formula & symmetry & system & functional & remark & result & experiment \\
\hline
O2Pb2Se2Zr & No. 139 & +2% uniaxial strain along [110] & r2SCAN+SOC & - & electron effective mass 0.33 electron masses & - \\
CuIrMg2O6 & No. 146 & - & RPA@r2SCAN & - & formation energy -1.51 eV per atom & - \\
Cd3Ga2Sr & No. 191 & - & PET-OMat-S (machine-learned potential) & doubtful: it relaxed to a cell whose proportions differ from the given one's by over 8% & lowest optical phonon at the zone centre (negative if imaginary) 16.63 cm⁻¹ & - \\
trifluorophosphine & No. 173 & at 4 GPa & DD-r2SCANH & - & calculated band gap 10.17 eV & - \\
MnAl2SnO6 & R3 & - & MACE-MPA-0 (machine-learned potential) & - & elastic constant C44 71.22 GPa; Poisson's ratio (Hill average) 0.302; longitudinal speed of sound in a polycrystal 7.568 km/s; transverse speed of sound in a polycrystal 4.031 km/s; elastic Debye temperature 612.6 K & - \\
CuPd2W & No. 69 & - & MACE-MPA-0 (machine-learned potential) & - & elastic constant C44 116.3 GPa; highest zone-centre vibration of the computed cell 223.7 cm⁻¹; Poisson's ratio (Hill average) 0.319; longitudinal speed of sound in a polycrystal 4.938 km/s; transverse speed of sound in a polycrystal 2.548 km/s; elastic Debye temperature 349.7 K & - \\
Ir4Rh4Zn4Al3In & P-42m & - & r2SCAN+SOC & doubtful: it includes the strain energy of another functional's geometry & formation energy -0.63 eV per atom & - \\
MgCd3S3Te & P3m1 & - & DFT (r2SCAN) & - & formation energy -0.89 eV per atom & - \\
AlGa6La & No. 123 & +2% uniaxial strain along [110] & DFT (PBEsol) & - & volume 19.9 Å³ per atom & - \\
Ca3CdNb2O9 & No. 164 & - & CHGNet 0.3.0 (machine-learned potential) & - & lowest optical phonon at the zone centre (negative if imaginary) -209.4 cm⁻¹ & - \\
CFe2SnW & No. 123 & on the lattice of Fe2CrCSn & LAK & - & magnetic moment 0.79 μB per atom & - \\
CdPb3Se4 & No. 123 & -4.5% uniaxial strain along [110] & MS2 & - & density of states within about 0.2 eV of the Fermi level 0.028 states/eV per atom & - \\
Pd2AuTe6 & P-31m & +2.4% biaxial strain in the (0001) plane, other dimensions held & vdW-DF & - & density of states within about 0.2 eV of the Fermi level 0.557 states/eV per atom & - \\
Hf3NbO8 & No. 65 & +1% uniaxial strain along [001] & r2SCAN+D3(BJ)-ATM & doubtful: a missing or small moment may come from starting with too little spin, or none & density of states within about 0.4 eV of the Fermi level 0.408 states/eV per atom & - \\
calcium peroxide & No. 205 & - & MACE-MPA-0 (machine-learned potential) & - & formation energy -2.12 eV per atom & CaO2 (tetragonal, I4/mmm): formation enthalpy = -659 kJ/mol \\
germanium diselenide & No. 122 & at 6 GPa & r2SCANh & - & calculated smallest direct gap 2.299 eV & GeSe2 (P21/c) at ambient pressure: band gap = 2.5 eV (crystalline) \\
GaIrSrTi & No. 216 & - & hybrid DFT (HSE06) & - & calculated smallest direct gap 1.544 eV; hole mass (harmonic mean over directions) 0.465 m_e & - \\
InScB2N4 & P3m1 & on the lattice of InAlB2N4 & HSE03 & - & calculated smallest direct gap 2.527 eV; median energy of the optical transitions 8.315 eV & - \\
As2NNi2Sr2 & No. 12 & - & r2SCAN-L & - & density of states within about 0.2 eV of the Fermi level 0.609 states/eV per atom & - \\
HfTe8TiZr2 & No. 10 & - & r2SCAN+D3(BJ) & - & lattice constant a 6.798 Å; lattice constant b 3.932 Å; lattice constant c 13.37 Å; density 6.645 g/cm³; mean distance to the nearest neighbour 2.851 Å; β of the conventional cell 90.05 ° & - \\
Au3Ba2Ga4Pd & No. 115 & - & MS1 & - & density of states within about 0.2 eV of the Fermi level 0.488 states/eV per atom & - \\
Co5Ge6NiZr & No. 35 & -1% biaxial strain in the (010) plane & DFT (PBEsol) & - & volume 12.7 Å³ per atom & - \\
N2OTaY & No. 46 & - & DD-r2SCANH & - & calculated smallest direct gap 2.232 eV & N2OTaY (alloy, Pnma): band gap = 2.1 eV (diffuse reflectance) \\
Co2CrNPt & No. 123 & - & hybrid DFT (HSE06) & - & calculated band gap 0.00 eV & - \\
SrCa2Sn4 & Immm & - & AM05 & - & formation energy -0.58 eV per atom & - \\
PdF2-type NiF2 & Pa-3 & - & BEEF-vdW & - & volume 10.8 Å³ per atom & NiF2 (P42/mnm): volume = 11.11 Å³/atom (diffraction) \\
Cu2In3Si2 & No. 12 & - & DFT (r2SCAN) & - & mean distance from the Si site to its 10 nearest neighbours 2.850 Å & - \\
YAuO2 & P63/mmc & - & DFT (PBEsol) & - & density 8.163 g/cm³; mean distance to the nearest neighbour 2.071 Å; lattice constant a 3.534 Å; lattice constant c 11.96 Å; mean distance from the Au site to its 2 nearest neighbours 2.006 Å & - \\
GeIr7 & No. 225 & - & rVV10 & doubtful: it includes the strain energy of another functional's geometry & formation energy 0.07 eV per atom & - \\
Ba3CoCu2La6 & No. 163 & - & hybrid DFT (HSE06) & doubtful: it includes the strain energy of another functional's geometry & energy relative to the P-31m order with 67% unlike pairs -4.321 meV/atom & - \\
Mo6NbRu & No. 123 & - & DFT-LDA & - & calculated band gap 0.00 eV & - \\
CrCu2Pd & No. 225 & - & DFT (PBEsol) & not the ground state & density of states within about 0.2 eV of the Fermi level 1.002 states/eV per atom; mean Fermi velocity 2.653 10⁵ m/s; spin polarisation near the Fermi level 51.11 %; elastic constant C11 147.9 GPa; elastic constant C12 157.8 GPa; elastic constant C44 106.9 GPa & - \\